Simulation summary

crystal	space group	system	measured	functional	result
ZrMoRu2As2	P21/m	-	-	r2SCAN	formation enthalpy -0.6 eV atom⁻¹
Be9Te6Se2Br2	Pmm2	(001) surface	-	r2SCAN+rVV10	ionisation energy I at the semilocal level 5.51 eV; electron affinity χ from a semilocal functional 3.36 eV
lanthanum oxyiodide (LaOI)	P4/nmm	-	-	r2SCAN+D4	formation enthalpy -3.1 eV atom⁻¹
Li-doped CdTe (10^19.3 cm⁻³) grown at 1000 °C with an anion share of 0.9	-	-	-	VASP (PBEsol)	log₁₀ of the hole density in cm⁻³ 19.31; acceptor ionization energy 0.0498 eV; log₁₀ of the solute saturation concentration in cm⁻³ 21.42; dopant chemical potential relative to saturation -0.518 eV
ZnTiSb2O6	R3	-	-	r2SCAN+rVV10	net magnetization 0.0 Bohr magnetons per atom
GaAs, doped with 10^19.3 cm⁻³ Be, grown at 1000 °C with anion share 0.45 and 10^−1 bar of hydrogen, annealed at 550 °C	-	-	-	our DFT code (r2SCAN)	log₁₀ of the hole density in cm⁻³ 19.30; log₁₀ of the solute saturation concentration in cm⁻³ 20.71; dopant chemical potential relative to saturation -0.819 eV
Au3InBi (001) surface	Cc	-	-	r2SCAN+rVV10	surface energy 0.7 J m-2
NbOCl2F (100) surface	Cmcm	-	-	band alignment in G0W0 (on r2SCAN's bands)	ionisation potential of the most stable crystal face from one-shot GW 9.66 eV; E_vac − E_CBM (G_0W_0) 6.03 eV
NiCuSb2 (10-10) surface	P-3m1	-	-	learned potential, on a structure that it relaxed and DFT didn't	MLIP adsorption energy E_ads of C at the MLIP-relaxed geometry 4.11 eV; MLIP adsorption energy of CH3 (MLIP-relaxed structure) 0.73 eV; adsorption energy difference E_ads(C) − E_ads(CH3) from MLIP relaxations 3.37 eV
Ba5Ni3Ti2O15	P-3m1	-	-	r2SCAN+U	formation enthalpy -2.5 eV atom⁻¹
lithium metasilicate (Li2SiO3)	C2221	-	-	DD-RSH-CAM	calculated DD-RSH-CAM E_g(min. direct) − E_g(fundamental) 0.20 eV
Ce2N2Po	C2/m	-	-	r2SCAN+rVV10	density 8.15 g cm⁻³; energy above the lowest-energy combination of other phases 63 meV per atom; crystal binding energy relative to isolated atoms 5.82 eV atom⁻¹
TlGeS	P-3m1	-	-	r2SCAN+rVV10	formation enthalpy -0.3 eV atom⁻¹
KYS2	R-3m	-	volume = 25.54 Å³/atom (293 K, diffraction)	r2SCAN+rVV10	cell volume per atom 25 Å³ per atom
CrFeP2	P21/m	-	-	r2SCAN	cell volume per atom 12 Å³ per atom
La2SbI2	P-3m1	-	-	vdW-DF3-opt2	formation enthalpy -1.4 eV atom⁻¹
NdLuO2Se (011) surface	Pnnm	-	-	r2SCAN	surface energy 0.8 J m-2
SmRh2Si2	I4/mmm	-	-	r2SCAN	formation enthalpy -1.2 eV atom⁻¹
NdCuO2	P63/mmc	-	-	r2SCAN	density 5.78 g cm⁻³; energy above the lowest-energy combination of other phases 37 meV per atom
LiLuO2	R-3m	-	-	r2SCAN	cell volume per atom 12 Å³ per atom
MgRhAu	P4/nmm	-	-	r2SCAN	formation enthalpy -0.3 eV atom⁻¹
titanium on (110)-oriented GaP capped with 1 atomic layers of silicon	-	-	-	our DFT code (r2SCAN)	n-type Schottky barrier height 1.19 eV
TaMo (B2) with Mo richness of 0.8	-	-	-	PBE surface energies in the Wulff construction	percentage of exposed {100} facets 6.85 %
BaAl4	I4/mmm	-	density = 3.54 g/cm³ (X-ray density)	PBE	density 3.44 g cm⁻³; energy above the lowest-energy combination of other phases -97 meV per atom; crystal binding energy relative to isolated atoms 3.37 eV atom⁻¹; density of states at the Fermi energy 0.26 per eV per atom